A nanosheet of Pb4O2SBr2 in C2/m (1 layer) was studied in rVV10, where its energy of cleavage equals 0.55 J m-2.
Neutral V_{Y} in YB2C2 in P4/mbm (40-atom cell) was studied in r2SCAN, where its electronic density of states near the Fermi level (within about 0.4 eV) equals 0.118 states/eV per atom.
A nanosheet of 6H-lead(II) iodide (3 layers) was studied in rev-vdW-DF2, where its EA equals 4.09 eV.
Within MS-B86bl, HfZrSn6S16 in Cm is found to have a calculated band gap of 1.38 eV.
Co_{Ir} in Ca3Ir2Ge4 in C2/m (1 in 8) was studied in vdW-DF2, where its electronic density of states near the Fermi level (within about 0.4 eV) equals 0.454 states/eV per atom.
Within SOGGA, a neutral Y vacancy (12-fold site) in Y6Ga2Al in P-62m (27-atom cell, from the pure elements) (remark: doubtful: it includes the strain energy of another functional's geometry) is found to have a formation energy of 1.66 eV.
Within PET-OMAD-S (machine-learned potential), La2CuAl6Si4 in R-3m is found to have a K0 of 76 GPa.
Within PBEsol, Zr8SeS3 in Imm2 (remark: doubtful: the average over energy may be far from the value at the Fermi level itself, and can even change the other way) is found to have an electronic density of states near the Fermi level (within about 0.4 eV) of 0.605 states/eV per atom.
an Ag2CdSiS4(100) slab in I-42m (8.3 Å film) was studied in LDA, where its calculated direct gap Eg,dir equals 0.406 eV. Measurements on bulk Ag2CdSiS4 (Pmn21) find a band gap of 2.56 eV (powder, diffuse reflectance).
Within r2SCAN, the (100) surface of La5IrGa2 in Pbam (19.8 Å film) is found to have a vacuum work function of 2.44 eV.
Within r2SCAN, a Cr3Rh4(100) slab in I4/mmm (5.3 Å film) is found to have a calculated band gap of 0.00 eV.
Within HSE06, MnCo5Ga2 in I4/mmm is found to have a magnetization M of 1.41 Bohr magnetons per atom.
Neutral v_{Li} in LiVO2 in I4_1/amd (32-atom cell, from the pure elements) was studied in PBEsol, where its formation energy equals 1.92 eV.
Neutral V_{Si} (site 6 of 7) in Ti3WGeSi7 in P2 (36-atom cell) was studied in r2SCAN+SOC, where its electronic density of states near the Fermi level (within about 0.4 eV) equals 0.366 states/eV per atom.
PdAl2 in Fm-3m was studied in HSE06 (remark: doubtful), where its electronic density of states near the Fermi level (within about 0.4 eV) equals 0.284 states/eV per atom.
Within PBEsol, BaMn2Bi2 in P2_1/m (remark: not the ground state) is found to have an atomic volume of 26.7 Å³/atom.
OsRuP4 in P2/m was studied in HSEsol+SOC, where its effective mass of electrons equals 0.68 mₑ.
Within HSE06, substitutional Rb on the K site in a sheet of KOsOCl₄ (1 out of 4) is found to have an electronic density of states near the Fermi level (within about 0.4 eV) of 0.041 states/eV per atom, a spin polarization near EF of -77.67 % and a highest spin moment of any atom of 1.281 μB.
Within optPBE-vdW, Cl_{S} (site 2 of 2) in BaHf4S8 in R-3m (1 in 16) is found to have an electronic density of states near the Fermi level (within about 0.4 eV) of 0.376 states/eV per atom.
Within PBEsol, Pu_{U} in alpha-UH2O4 (1 in 8) (remark: doubtful) is found to have a highest spin moment of any atom of 1.645 μB.
Within MS1, Se_{S} in CuIn2AsS2 in I-4m2 (1 in 10) is found to have a calculated energy gap between occupied and unoccupied states of 0.000 eV.
Cu substituting for Mo in MgMoN2 in P63/mmc (1 in 8) was studied in SOGGA11 (remark: doubtful: the moment doesn't fit the electron count, so bands are partly filled on this k-mesh), where its total spin magnetic moment of the cell equals 1.374 μB and its highest spin moment of any atom equals 0.300 μB.
CaLaRh2Sn4 in P-1 was studied in AM05, where its electronic density of states near the Fermi level (within about 0.4 eV) equals 0.437 states/eV per atom.
Si_{Pd} in δ-Pd2Al3 in P-3m1 (1 in 18) was studied in HSE06, where its electronic density of states near the Fermi level (within about 0.4 eV) equals 0.178 states/eV per atom.
an In3GaPSb3(11-20) slab in R3m (6.6 Å film) was studied in HISS (remark: doubtful: it includes the strain energy of another functional's geometry), where its surface energy per unit area equals 0.54 J m-2.
a Pb4S2SeTe(10-10) slab in R-3m (3.7 Å film) was studied in SOGGA (remark: doubtful: it includes the strain energy of another functional's geometry), where its surface energy per unit area equals 0.49 J m-2.
Within MACE-MPA-0+D3(BJ) (machine-learned potential), a neutral Bi vacancy (12-fold site) in Ba5Bi2O2 in P4/mmm (36-atom cell, from the pure elements) is found to have a formation energy of 3.14 eV.
Within r2SCAN+D3(BJ)-ATM, Cu_{Zn} (site 2 of 2) in BeZn4S5 in I-4m2 (1 in 20) is found to have a total spin magnetic moment of the cell of 1 μB and a highest spin moment of any atom of 0.399 μB.
Within PBEsol, neutral V_{B} (site 2 of 2) in YbAl3B4O12 in R32 (40-atom cell) (remark: 4f levels left out; 4f moments left out) is found to have a total spin magnetic moment of the cell of 3 μB and a highest spin moment of any atom of 0.707 μB.
Within HSE03, a NiAl2(100) slab in I4/mmm (10.0 Å film) is found to have a vacuum work function of 4.59 eV.
Bi_{Te} in Hf3S3Se2Te in P3m1 (1 in 4) was studied in rMS-RPBEl, where its electronic density of states near the Fermi level (within about 0.4 eV) equals 0.205 states/eV per atom.
Within PBEsol, Mg_{Te} (4-fold site) in Ga2Te5 (digallium pentatelluride) in I4/m (1 in 40) is found to have a substitution energy E_sub of -1.12 eV.